DFT results

AlGaNAs (No. 17)
functional: PBEsol
bulk modulus K: 108 GPa

Ga2In3AgS4Se4 (No. 81)
functional: BLYP
energy of mixing ΔE_mix (reference states: AgIn5S4Se4 and AgGa5S4Se4, both in space group P-42m): 2.848 meV atom⁻¹

C14 ZrAl2 (P63/mmc)
functional: PBEsol
remark: doubtful
electrical resistivity at 300 K: 39 μΩ-cm

SrRhSn (P4/nmm)
functional: rev-vdW-DF2
remark: without LO-TO splitting
highest Γ-point phonon frequency: 177 cm^-1

Nb5C2N3 (P-6m2)
functional: PET-OMat-S (machine-learned potential)
bulk modulus K: 293 GPa

BiIr2Ti2Sb (No. 115)
functional: LDA (VWN)
harmonic mean of the directional hole effective masses: 0.489 m₀

ScInRb2S4 (No. 10)
functional: mBEEF
effective mass of electrons: 0.48 m₀

Ruddlesden–Popper antiperovskite Li7O2Br3
functional: PET-OMat-S (machine-learned potential)
volume per atom: 14 Å³/atom
measured: volume = 14.66 Å³/atom (diffraction)

Al3Zn2Y (No. 191)
functional: r²SCAN+SOC
density of states within about 0.2 eV of the Fermi energy: 0.382 states/eV per atom

TaBa3N3 (No. 63)
functional: MACE-MPA-0 (machine-learned potential)
remark: without LO-TO splitting
highest Γ-point phonon frequency: 693 cm^-1

MnIn (P6/mmm), -2% uniaxial strain along [11-20]
functional: SevenNet-0 (machine-learned potential)
volume per atom: 20 Å³/atom

Bi2CsF7 (No. 65), under uniaxial strain of +1.5% in the [001] direction, other dimensions fixed
functional: HSE06
remark: without LO-TO splitting
highest Γ-point phonon frequency: 446 cm^-1

Ti2Hf2CN3 (No. 47)
functional: r2SCAN
volume per atom: 11 Å³/atom

GaIn3Ca2Te8 (No. 6)
functional: PET-OMat-S (machine-learned potential)
lowest q = 0 optical phonon frequency ν_opt (minus sign if imaginary): 22.09 cm^-1

Sn2VTa (No. 107)
functional: r²SCAN+rVV10+SOC
E_form: 0.0 eV atom⁻¹

InCo2Cr (No. 139)
functional: PBEsol
net spin moment: 0.8 μ_B/atom
measured: InCo2Cr (L2_1, Fm-3m): saturation moment per atom = 0.295 μB (5 K)

Al2Ga2InP5 (No. 44)
functional: PET-OMAD-S (machine-learned potential)
bulk modulus K: 77 GPa

Ag4Cl3Br (No. 121), -0.75% strain applied along the [001] axis
functional: PBEsol
elastic strain energy: 0.018 meV atom⁻¹
axial stress under uniaxial loading (tensile positive): -0.028 GPa

Al2Ba2Se5 (No. 164)
functional: r²SCAN+D3(BJ)
remark: doubtful
harmonic mean of the directional hole effective masses: 0.808 m₀

GaIr2Sr2Ge (No. 99)
functional: PET-OMAD-S (machine-learned potential)
bulk modulus K: 49 GPa

Ca2RbBO3Br2 (No. 155)
functional: PBEsol
effective mass of electrons: 0.50 m₀

Ti2AuB2 (Cmmm)
functional: SOGGA
volume per atom: 11 Å³/atom

SiSSe (No. 46), +2% equibiaxial strain in (010)
functional: rVV10
remark: doubtful: it relaxed to a cell whose proportions differ from the given one's by over 8%
computed energy band gap: 1.8 eV

W4MoTa3 (No. 65)
functional: LDA
density of states within about 0.2 eV of the Fermi energy: 0.482 states/eV per atom

In2AuPd (No. 123)
functional: HSE06
E_form: -0.4 eV atom⁻¹

Al3GaAs4 (No. 25)
functional: MN15
computed energy band gap: 3.1 eV
measured: Ga0.25Al0.75As (alloy, F-43m): band gap = 2.0 eV (300 K, indirect, Schottky barrier photoresponse)

NbRbSe3 (No. 36), +1% equibiaxial strain in (001)
functional: r2SCAN
elastic strain energy: 0.721 meV atom⁻¹
⟨σ_∥⟩ (tension positive): 0.372 GPa

KCoO2 (P4/nmm), +2% biaxial strain in the (001) plane, other dimensions held
functional: PBEsol
remark: not the ground state
maximum spin magnetic moment on a single atom: 2.663 Bohr magnetons
elastic strain energy: 7.132 meV atom⁻¹
⟨σ_∥⟩ (tension positive): 3.861 GPa

Cu2LaMg (No. 225), (111) plane strained biaxially by +3.6%, remaining dimensions unchanged
functional: PBEsol
lowest q = 0 optical phonon frequency ν_opt (minus sign if imaginary): 45.41 cm^-1

AlTi2HfB (No. 123), with the lattice vectors of HfTi2InB
functional: LDA
density of states within about 0.2 eV of the Fermi energy: 0.630 states/eV per atom

BaSiTe3 (No. 2)
functional: r²SCAN+D4
remark: without LO-TO splitting
highest Γ-point phonon frequency: 386 cm^-1

barium fluorotitanate (No. 166), +2.4% strain applied along the [11-20] axis
functional: evGW@r²SCAN
computed direct gap E_g,dir: 10.99 eV